{"compound": "Ag3Co3Sn2", "space_group": "P4mm", "method": "SevenNet-0 (machine-learned potential)", "lowest optical phonon at the zone centre (negative if imaginary) [cm⁻¹]": 26.24}
{"compound": "wolframite nickel(II) tungstate", "system": "uniaxially strained by -1.2% along [100]", "method": "BLYP", "largest spin moment on one atom [μB]": 1.551, "measured": "unstrained NiWO4 (P2/c): ordered moment = 2.25 μB (single crystal, for Ni, single-crystal neutron diffraction)"}
{"compound": "Sr2IrCoO6", "space_group": "P-1", "method": "PBE+U", "volume [Å³ per atom]": 12.7}
{"compound": "MnCo3", "space_group": "R-3m", "method": "PBEsol", "energy of formation [eV per atom]": 0.12}